ordered Ge0.75Si0.25 [C2/m], ε_[001] = +2%, uniaxial / r2SCAN (remark: without LO-TO splitting) / highest zone-center phonon: 463 cm⁻¹
MoSe3TeV [P3m1], fixed WMoSe3Te cell / PBE+D3(BJ) / magnetic moment: 0.15 μB per atom
MoS3TeW [P3m1], (0001) biaxial strain, ε = -3% / PBE+D3(BJ) / calculated band gap: 0.58 eV
ordered Si0.5Ge0.5 [P6_3/mmc] / GFN1-xTB (tight binding) / bulk modulus: 105 GPa
C54 Si2Ti [Fddd], ε_[010] = -1%, uniaxial / PET-OMat-S (machine-learned potential) / volume: 14.0 Å³ per atom; vs experimental value: unstrained Si2Ti (Fddd): volume 14.14 Å³/atom (diffraction)
AlCoNiPt [P4mm] / PW91 / density of states within about 0.2 eV of the Fermi level: 1.045 states/eV per atom / mean Fermi velocity: 2.263 10⁵ m/s / spin polarisation near the Fermi level: -46.24 % / largest spin moment on one atom: 1.270 μB
ZrTiO4 [P-4m2], at 6 GPa / GW (G₀W₀@LDA) / calculated smallest direct gap: 3.962 eV; vs experimental value: ZrTiO4 (alloy, Pbcn) at ambient pressure: band gap 3.65 eV (diffuse reflectance at room temperature)
Ag4CrFe3O8 [C2/m] / PBE+U / volume: 12.0 Å³ per atom
AsO5P [Cc] / MACE-MPA-0 (machine-learned potential) (remark: without LO-TO splitting) / highest zone-center phonon: 1243 cm⁻¹
AlAs2B4N3 [Cm] / rev-vdW-DF2 / calculated smallest direct gap: 1.221 eV
GeN4Si2 [Pm], P = 6 GPa / GFN1-xTB (tight binding) / hole mass (harmonic mean over directions): 2.036 m_e
Mn2PdZn [P4/mmm], +2.4% biaxial strain in the (001) plane, other dimensions held / PBE (remark: not the ground state) / magnetic moment: 1.99 μB per atom
SnZnS2 [P-6m2] / rev-vdW-DF2 / calculated smallest direct gap: 1.358 eV
cuprite Cu2O, ε_[111] = -1.5%, uniaxial / HSEsol / calculated smallest direct gap: 2.035 eV; vs experimental value: unstrained Cu2O (Pn-3m): band gap 2.0 eV (0 K)
Al2InGaO6 [P-3m1] / revPBE / calculated band gap: 3.04 eV
Ge6SeTe5 [Cm], (001) biaxial strain, ε = +1% / r2SCAN / longest distance from Ge to its first shell of neighbours: 3.371 Å / strain normal to the (001) plane: -0.831 %
O6Pb2TiZr [Pmm2], strained +1.5% in shear between [001] and [100] / MACE-MPA-0+D3(BJ) (machine-learned potential) / energy relative to the unstrained cell: -0.286 meV/atom / shear stress: -0.014 GPa
Cd3CoMn8O16 [C222] / r2SCAN / largest spin moment on one atom: 3.740 μB
TaSiC2 [P3m1], -2.4% uniaxial strain along [0001] / PBEsol / mean transverse strain: 0.700 %
NiW3 [Pm-3m] / PET-OMat-S (machine-learned potential) / lowest optical phonon at the zone centre (negative if imaginary): 138.1 cm⁻¹
C2Ge2Si3Zr [P3m1] / PET-OMAD-S (machine-learned potential) / formation energy: 0.08 eV per atom
CaS6SrW2 [P4/mmm] / PBE (remark: doubtful: it includes the strain energy of another functional's geometry) / formation energy: -0.93 eV per atom
O2Si [Cc], ε_[100] = -1.5%, uniaxial / PBEsol (remark: doubtful) / lattice constant b: 8.826 Å / lattice constant c: 8.449 Å; vs experimental value: O2Si (Cc): a = 18.49, b = 4.991 Å (single crystal, single-crystal X-ray diffraction, on the paper's own axes)
CoF4Pd [Cmmm] / PBE / largest spin moment on one atom: 2.580 μB